the calcium scandium platinum arsenide Ca2ScPt7As3 (space group I-4m2) was studied in r²SCAN+rVV10, where its cell volume per atom equals 18 A^3/atom.

Cu2InGaS4 (space group I-42m) was studied in the study of doping limits (r²SCAN+rVV10, against HSE06's band edges), where its E_CBM − E_pin for n-type doping equals 0.07 eV and its p-type doping limit relative to the valence band maximum equals -0.27 eV.

Within r²SCAN+rVV10, PbGeS3 (space group P2_1/c) is found to have a B0 of 27 GPa.

zircon-type ScAsO4 was studied in r2SCAN meta-GGA, where its volumetric mass density equals 4.41 g cm⁻³, its E_hull (compound itself excluded from the hull) equals -117 meV/atom and its cohesive energy Ec equals 5.51 eV per atom.

Within r²SCAN+rVV10, a neutral tellurium-site vacancy (V(Te)) in cadmium zinc telluride Cd3ZnTe4 (space group P-43m) (tellurium-rich environment) is found to have a formation energy E_f of 2.6 eV.

the strontium ruthenium boride SrRuB (space group P4/nmm) was studied in r²SCAN+rVV10, where its volumetric mass density equals 4.69 g cm⁻³, its E_hull (compound itself excluded from the hull) equals 4 meV/atom, its cohesive energy Ec equals 5.29 eV per atom and its electronic DOS g(EF) equals 0.58 per eV per atom.

Within r²SCAN+rVV10, an interstitial oxygen atom (O(i)) in gallium bismuth phosphide Ga2BiP (space group I-42d) is found to have a binding energy of a single interstitial O atom of 1.98 eV, a relaxation volume of one O interstitial of 12.7 Å3 and a ΔM_tot of the cell on adding one O atom of 0.00 Bohr magnetons.

the zinc nickel tungsten nitride Zn18NiW17N36 (space group P3m1) was studied in r2SCAN meta-GGA, where its shear modulus of elasticity equals 113 GPa and its modulus of elasticity equals 299 GPa.

the terbium copper telluride Tb8Cu3Te16 (space group P1) was studied in r²SCAN+rVV10, where its volumetric mass density equals 7.58 g cm⁻³, its E_hull (compound itself excluded from the hull) equals 13 meV/atom and its electronic DOS g(EF) equals 0.06 per eV per atom.

The (0001) surface of Dy4Se3 (space group R-3m) was studied in r²SCAN+rVV10, where its work function equals 3.8 eV.

monoclinic MnV2O6 was studied in r2SCAN meta-GGA, where its volumetric mass density equals 4.18 g cm⁻³, its E_hull (compound itself excluded from the hull) equals -15 meV/atom and its cohesive energy Ec equals 5.75 eV per atom.

wurtzite-derived BeSiN2 was studied in HSE06 hybrid DFT, where its HSE06 conduction-band complexity factor equals 2, its HSE06 electron effective mass along the lightest direction equals 0.35 m₀, its maximum eigenvalue of the electron effective mass tensor at the HSE06 level equals 0.57 m₀, its minimum vertical separation between the two lowest conduction bands near the CBM (HSE06) equals 0.27 eV, its assured electron complexity factor (HSE06) equals 2 and its assured conduction-band density of states effective mass at the HSE06 level equals 0.75 m₀.

Within r2SCAN meta-GGA, NaLaNi (space group Cmcm) is found to have a cell volume per atom of 29 A^3/atom.

Within r²SCAN+rVV10, the (100) surface of KInSb4 (space group Pnma) (remark: may be polar) is found to have a surface energy γ of 0.6 J/m2.

the La7RhTi8Sb8O48(10-11) surface (space group P312) was studied in r2SCAN meta-GGA, where its surface energy γ equals 1.0 J/m2.

the cobalt scandium aluminum fluoride CoSc8Al7F48 (space group R-3) was studied in PBE0, where its volumetric mass density equals 2.84 g cm⁻³ and its E_hull (compound itself excluded from the hull) equals 3 meV/atom.

the sodium molybdenum nitride NaMoN2 (space group Pbca) was studied in r2SCAN meta-GGA, where its volumetric mass density equals 4.10 g cm⁻³, its E_hull (compound itself excluded from the hull) equals 68 meV/atom, its cohesive energy Ec equals 4.54 eV per atom and its electronic DOS g(EF) equals 0.40 per eV per atom.

Within r²SCAN+rVV10, Zn2NBr (space group Pna2_1) is found to have a net spin moment of 0.0 Bohr magnetons per atom.

the cesium praseodymium mercury selenide CsPrHgSe3 (space group Cmcm) was studied in r²SCAN+rVV10, where its cell volume per atom equals 32 A^3/atom. In the lab, CsPrHgSe3 (Cmcm) shows a volume of 31.99 Å³/atom (153 K, diffraction).

Ba2PbGeO5 (space group P2_1) was studied in G0W0 from r²SCAN (with r²SCAN's spin-orbit coupling added), where its minimum vertical band gap from one-shot GW with spin-orbit coupling equals 4.26 eV and its theoretical difference between the direct and fundamental band gaps (G0W0+SOC) equals 0.00 eV.

β′-MoO3 was studied in r²SCAN+U, where its formation energy of a surface O vacancy equals 2.75 eV.

V3Sb4 (space group C2/m) was studied in r²SCAN+rVV10, where its ΔHf equals -0.1 eV per atom.

Within r²SCAN+rVV10, CuGe2As3 (space group Cc) is found to have a B0 of 75 GPa.

the lithium silver oxide LiAgO (space group I4/mmm) was studied in HSE06 hybrid DFT, where its theoretical band gap equals 2.4 eV.

Within r2SCAN meta-GGA, the CaCu5-type YCu5(20-21) surface is found to have a work function of 3.8 eV.

the scandium iron silicide Sc3FeSi3 (space group C2/m) was studied in r2SCAN meta-GGA, where its B0 equals 109 GPa.

Ag2CdSiTe3Se (space group Cm) was studied in HSE06+D3, where its cell volume per atom equals 28 A^3/atom.

the lithium mercury tin selenide Li2HgSnSe4 (space group Pc) was studied in r²SCAN+rVV10, where its B0 equals 34 GPa.

Within r2SCAN meta-GGA, a neutral Pd vacancy in GdPdIn (space group Pnma) (Pd-rich) is found to have a formation energy E_f of 2.1 eV.

alpha-Bi2O2(SeO3) (space group Aem2) was studied in r²SCAN+rVV10, where its shear modulus of elasticity equals 25 GPa and its modulus of elasticity equals 65 GPa.

Ag2Al2TeSe3 (space group C2) was studied in GLLB-SC, where its theoretical ΔEg (smallest vertical gap minus band gap, GLLB-SC) equals 0.00 eV.

Within DFT-LDA, the strontium magnesium germanide SrMg5Ge2 (space group Immm) is found to have a cell volume per atom of 22 A^3/atom.